Computed values

PET-MAD-S 1.6 (machine-learned potential) gives HfMoCN (Pmn21, orthorhombic) a V/N of 11.5 Å³ per atom.
r2SCAN gives Cd3Hg2ZnS6 (P3m1) a V/N of 24.6 Å³ per atom.
r2SCAN gives Ca4SrO5 (I4/m) a V/N of 14.5 Å³ per atom.
r2SCAN predicts that Zr2AuC (P63/mmc, hexagonal) has a V/N of 17.0 Å³ per atom.
PET-MAD-S 1.6 (machine-learned potential) gives CdZn5S4Te2 (Cm, monoclinic) a V/N of 23.4 Å³ per atom.
r2SCAN predicts that Al2BAs3 (Imm2, orthorhombic) (biaxially strained by +1% in the (100) plane) has a V/N of 19.9 Å³ per atom.
HSE06 gives Ag3PS4 (P-43m) a V/N of 22.2 Å³ per atom. Experimentally, Ag3PS4 (Pmn21) has a volume of 21.32 Å³/atom (diffraction).
PBE0-1/3+SOC predicts that MgZn4O5 (I-4m2, tetragonal) has a V/N of 11.8 Å³ per atom.
HSE06 predicts that GaAlNAs (Pmn21) has a V/N of 16.1 Å³ per atom.
BEEF-vdW predicts that MgVPO2F8 (Cm, monoclinic) has a V/N of 14.8 Å³ per atom.
r2SCAN gives B7P2Bi3Sb2 (R3m) (at 5 GPa) a V/N of 16.5 Å³ per atom.
SevenNet-0 (machine-learned potential) gives LaCdAsO (P4/nmm) a V/N of 21.3 Å³ per atom.
PBEsol gives HgSbO2I (P21/m, monoclinic) a V/N of 22.7 Å³ per atom.
MACE-MPA-0 (machine-learned potential) predicts that Cs4AuHCl2 (P2/m, monoclinic) has a V/N of 42.7 Å³ per atom.
PET-OMat-S (machine-learned potential) predicts that PbSnO3 (R3m, rhombohedral) has a V/N of 14.4 Å³ per atom. In experiments on PbSnO3 (Fd-3m), the volume is 15.39 Å³/atom (diffraction).
PET-OMat-S (machine-learned potential) predicts that LiIrSe2 (P-3m1) has a V/N of 18.4 Å³ per atom.
HSE06 predicts that LuRhPtAu (Pmmm, orthorhombic) has a V/N of 16.9 Å³ per atom.
r2SCAN0 predicts that SrMg2N2 (P-3m1, trigonal) (biaxially strained by +2% in the (0001) plane) has a V/N of 14.5 Å³ per atom.
OFR2 predicts that Hf3Si2 (P4/mbm, tetragonal) (biaxially strained by -1% in the (110) plane) has a V/N of 17.4 Å³ per atom.
PBEsol gives Cs3K2AuSb2 (R-3m) (+1.2% biaxial strain in the (0001) plane) a V/N of 40.5 Å³ per atom.
PET-OMat-S (machine-learned potential) gives InAu2Sb (R-3m, rhombohedral) (under uniaxial strain of +0.8% in the [1-100] direction) (remark: doubtful: it relaxed to a cell whose proportions differ from the given one's by over 8%) a V/N of 23.8 Å³ per atom.
r2SCAN+rVV10 predicts that Ru5Ni (P-6m2, hexagonal) (under uniaxial strain of +3.6% in the [1-100] direction) has a V/N of 13.2 Å³ per atom.
MACE-MPA-0 (machine-learned potential) predicts that Al2Y (I4/mmm, tetragonal) has a V/N of 21.3 Å³ per atom.
BEEF-vdW gives Ag4InSn (Amm2, orthorhombic) a V/N of 20.8 Å³ per atom.
HSE06 gives Zr2RuIn (P4/mmm, tetragonal) (pressurized to 8 GPa) a V/N of 18.7 Å³ per atom.
SevenNet-0 (machine-learned potential) gives Zn2SnO4 (Cmmm, orthorhombic) a V/N of 12.2 Å³ per atom.
HISS+SOC gives wolframite InTaO4 (P2/c, monoclinic) a V/N of 11.9 Å³ per atom. When InTaO4 (P2/c) is measured, the volume is 11.98 Å³/atom (diffraction).
r2SCAN gives InGaAlSb3 (Cmc21, orthorhombic) a V/N of 31.1 Å³ per atom.
HSE06 gives Mg4ZnS3Se2 (Cm, monoclinic) a V/N of 23.5 Å³ per atom.
r2SCAN gives B4As3P (P-43m, cubic) a V/N of 13.2 Å³ per atom.
HSE06 predicts that BaCaSnBi (Pmmm, orthorhombic) has a V/N of 33.8 Å³ per atom.
SevenNet-l3i5 (machine-learned potential) predicts that Ca4N2ClI (R-3m, rhombohedral) (biaxially strained by +2.4% in the (11-20) plane) has a V/N of 22.0 Å³ per atom.